Computed values

crystal	space group	theory	result	experiment
half-Heusler LiCdAs	F-43m, no. 216	r²SCAN	calculated density 5.22 g/cm^3; energy relative to competing phases -73 meV/atom; atomisation energy per atom 2.43 eV per atom	-
CaNb2O6	Aea2	r²SCAN+rVV10	calculated density 4.82 g/cm^3; atomisation energy per atom 6.82 eV per atom	CaNb2O6 (Pbcn): density 4.76 g/cm³ (from XRD lattice parameters)
chalcopyrite AgGaSe2	-	r²SCAN	total magnetic moment per atom 0.0 μ_B/atom	-
MgAu2P4	I4_1/a, no. 88	r²SCAN	average volume per atom 22 Å³/atom	-
RbH	Pm-3m, no. 221	HSE	calculated smallest valence-to-conduction band separation at the same k-point 4.27 eV; calculated density 3.10 g/cm^3; energy relative to competing phases 62 meV/atom	RbH (Fm-3m): optical gap 4.91 eV (at an unstated temperature, by optical transmission); RbH (rock-salt, Fm-3m): density 2.595 g/cm³
Ba2SnGeO6	Fm-3m, no. 225	r²SCAN	calculated smallest valence-to-conduction band separation at the same k-point 0.81 eV	-
MoBeZn	Imma	GGA-PBE	average volume per atom 12 Å³/atom	-
Hg5As2I4	I-4, no. 82	r²SCAN+rVV10	electron density-of-states effective mass 0.13 mₑ; electron effective mass in the lightest direction 0.14 mₑ; effective electron mass mn* in the direction of largest mass 0.14 mₑ; energy of the next band above the CBM at the same k-point, relative to the CBM 1.82 eV; hole density-of-states effective mass 2.82 mₑ; mh* along the lightest direction 1.46 mₑ	-
Na2ZnTiO4	P2/c, no. 13	DD-r²SCANH with spin-orbit coupling	calculated band gap Eg 5.7 eV	-
Na2TeO3	P21/c	r²SCAN	total magnetic moment per atom 0.0 μ_B/atom	-
Ge2BrCl7	Pm, no. 6	rev-vdW-DF2	total magnetic moment per atom 0.0 μ_B/atom	-
1T-Lu2CCl2	P-3m1	r²SCAN+D4	total magnetic moment per atom 0.0 μ_B/atom	-